DFT results

Calculations on Mg3S2Se (P3m1, no. 156) with r²SCAN+D3(BJ) yield a computed widest gap near the Fermi level of 3.428 eV and a computed gap between filled and empty levels of 3.428 eV.
With LDA, we obtain for neutral V_O (site 1 of 2) in HfZrSi2O8 (I-4m2, no. 119) (36-atom cell, from the pure elements) (remark: doubtful) a formation energy of 6.23 eV.
With WC, we obtain for fcc nickel a density of states within about 0.4 eV of the Fermi level of 1.530 states/eV per atom, a spin polarisation near the Fermi level of -71.36 % and a largest spin moment on one atom of 0.705 μB. In the lab, Ni (Fm-3m) shows an ordered moment of 0.6 μB (for Ni, reduced to saturation at 0 K).
With LDA, we obtain for molybdenum monophosphide (11-20) (P-6m2, no. 187) (9.6 Å film) a surface energy of 2.85 J/m².
Calculations on neutral He_i in ThAu2 (P6/mmm, no. 191) (36-atom cell, Th-rich) with MACE-MPA-0 (machine-learned potential) yield a formation energy of 0.54 eV.
With optB88-vdW, we obtain for bcc elemental iron (110) (Im-3m, no. 229) (10.0 Å film) a density of states within about 0.2 eV of the Fermi level of 1.165 states/eV per atom, a spin polarisation near the Fermi level of 8.44 % and a largest spin moment on one atom of 2.620 μB.
With PBEsol, we obtain for neutral O_i in tantalum(IV) carbide (I4/mmm, no. 139) (under -1.6% of biaxial strain in the (001) plane, 32-atom cell) a density of states within about 0.4 eV of the Fermi level of 0.292 states/eV per atom.
Calculations on a 2D slab of ordered FeS0.5Se0.5 (P4mm, no. 99) (4 layers) with LDA (remark: doubtful) yield a work function of 5.06 eV.
With LDA, we obtain for the (100) surface of SnGe (Pmna) (6.4 Å film, hydrogen-capped) an ionization potential of 4.73 eV.
Calculations on ordered Al0.75Ga0.25As (P-43m, no. 215) with PBEsol yield a formation energy of -0.40 eV per atom.
Calculations on a neutral W-on-Ta antisite in TaWN2 (Pmm2) (32-atom cell, from the pure elements) with r2SCAN yield a formation energy of 2.39 eV.
Calculations on neutral Cu_i in SnSi2 (C2/m, no. 12) (36-atom cell, Sn-rich) with RPBE (remark: doubtful: it includes the strain energy of another functional's geometry) yield a formation energy of 1.36 eV.
With LDA, we obtain for GeSb2SeTe3 (R3m) (remark: doubtful: the gap is so narrow that the bands may be inverted) a mean electron effective mass of 0.14 electron masses.
Calculations on the (010) surface of InAlO3 (Cc) (9.1 Å film) with PBEsol (remark: doubtful: the cells may differ in a second way, such as a distortion that only some of them made, so their differences needn't come from the stated change) yield an ionization potential of 6.69 eV.
With HSE06@PBE, we obtain for the (010) surface of In3GaP4 (Cm) (8.1 Å film) an ionization potential of 5.79 eV.
Calculations on neutral V_Si in TiPtSi (Pnma, no. 62) (24-atom cell, from the pure elements) with r²SCAN+SOC (remark: doubtful: it includes the strain energy of another functional's geometry) yield a formation energy of 2.82 eV.
Calculations on magnesium tin nitride (P3m1, no. 156) with PBE+D3 yield a computed band gap of 0.00 eV. As measured, MgSnN2 (alloy, Fm-3m) has a band gap of 2.3 eV.
Calculations on the (11-20) surface of LaYO3 (P3m1) (3.8 Å film) with HSE06@PBE yield an electron affinity of 1.28 eV.
Calculations on ordered CdS0.2Te0.8 (Cm, no. 8) with HSE06 yield a computed widest gap near the Fermi level of 1.160 eV and a computed gap between filled and empty levels of 1.160 eV.
With PBEsol, we obtain for ordered SnS1.5Se0.5 (110) (Imm2, no. 44) (5.2 Å film) a mean distance to the nearest neighbour of 2.496 Å, a distance between the film's outermost nuclei of 3.070 Å and a shortest distance between two atoms of 2.465 Å.
With LDA, we obtain for hafnium(IV) sulfide (C2/m, no. 12) a volume of 20.5 Å³ per atom.
With PBE, we obtain for a 2D slab of Sn3S5Se a lattice constant a of 6.454 Å and a height between the outermost atoms of 3.108 Å.
Calculations on neutral V_Li (next to 4 Li and 4 Rh) in Li2RhGa (F-43m, no. 216) (32-atom cell) with PBE yield a density of states within about 0.4 eV of the Fermi level of 0.330 states/eV per atom.
Calculations on ordered Ge0.5Sn0.5O2 (010) (Cmmm, no. 65) (13.3 Å film) with PBEsol yield a computed band gap of 0.61 eV.